Calculated properties

* Bi<sub>7</sub>NaSr<sub>2</sub> (Cmmm): r2SCAN magnetic moment 0.00 μB/atom
* Fe<sub>3</sub>Li<sub>4</sub>S<sub>7</sub>Zn<sub>2</sub> (C2): r2SCAN largest atomic moment 3.22 μB, magnetisation 0.00 T, lead of parallel spins over the best other order -96.8 meV per magnetic atom
* Cu2NiCrO4 (P2/m): r2SCAN+U volume 10.8 Å³/atom
* defect chalcopyrite Ga<sub>2</sub>MgSe<sub>4</sub>: r2SCAN+D3 volume 25.0 Å³/atom
* IrLuTe (F-43m): PBE volume 22.8 Å³/atom
* LiV2F6 (P312), element: V: PBEsol+U+V mean U by linear response 5.92 eV, mean V to the ligands by linear response 1.36 eV, d share of the valence-band top by PBEsol+U+V 83 %
* Cl<sub>6</sub>DyLiNa<sub>2</sub> (R3): r2SCAN (remark: 4f levels left out) theoretical band gap 5.89 eV
* Na<sub>2</sub>O<sub>4</sub>RaSi (I-42m): r2SCAN density 5.16 g/cm³, energy above competing phases 31 meV/atom, cohesive energy 5.09 eV/atom
* AgAsS<sub>2</sub> (P2<sub>1</sub>/c): PBE magnetic moment 0.00 μB/atom
* CaPtTe (F-43m): PBE formation energy -0.97 eV/atom
* CsFeO<sub>4</sub>Si (Cc): r2SCAN volume 17.3 Å³/atom
* LiMnO<sub>2</sub> (P2<sub>1</sub>/m): r2SCAN+U+rVV10 formation energy -2.16 eV/atom [observed: LiMnO2 (Pmmn): formation enthalpy -839.4 kJ/mol, or -2.175 eV/atom (powder, 300 K)]
* RbMn2TaS4 (Cm): r2SCAN+rVV10 largest atomic moment 3.58 μB, magnetisation 0.00 T, lead of parallel spins over the best other order -11 meV per magnetic atom
* K<sub>2</sub>Se<sub>2</sub> (P-62m): HSEsol theoretical band gap 1.52 eV
* TlFeSe2 (C2/m): PBE volume 27.4 Å³/atom [observed: volume 25.75 Å³/atom (diffraction)]
* BrCl<sub>2</sub>Mo (Cmcm): r2SCAN+U+rVV10 density 3.78 g/cm³, energy above competing phases 41 meV/atom
* Ca4ZnN6 (I4/mmm), no spin: r2SCAN volume 14.2 Å³/atom
* SmAsS (Pnma): PBE (remark: 4f levels left out) theoretical band gap 0.00 eV
* Be<sub>2</sub>La<sub>2</sub>O<sub>7</sub>Ti (P-42<sub>1</sub>m): DD-r2SCANH with spin-orbit coupling excess of the least direct gap over the band gap by DD-r2SCANH 0.02 eV
* TaW<sub>2</sub> (C2/m): PBE density 18.16 g/cm³, energy above competing phases -30 meV/atom, cohesive energy 8.42 eV/atom, states at Fermi level 0.41 per eV per atom
* In2SbPo2 (P-3m1): r2SCAN+rVV10 bulk modulus 23 GPa
* FeOs<sub>3</sub>Zr<sub>2</sub> (P6<sub>3</sub>/mmc): r2SCAN volume 16.3 Å³/atom
* CsLa2CuSe6 (C2/c), compare: mixture: RPBE band gap in RPBE 0.76 eV
* GaLuN<sub>2</sub> (P3m1): r2SCAN density 8.85 g/cm³, energy above competing phases 217 meV/atom, cohesive energy 5.33 eV/atom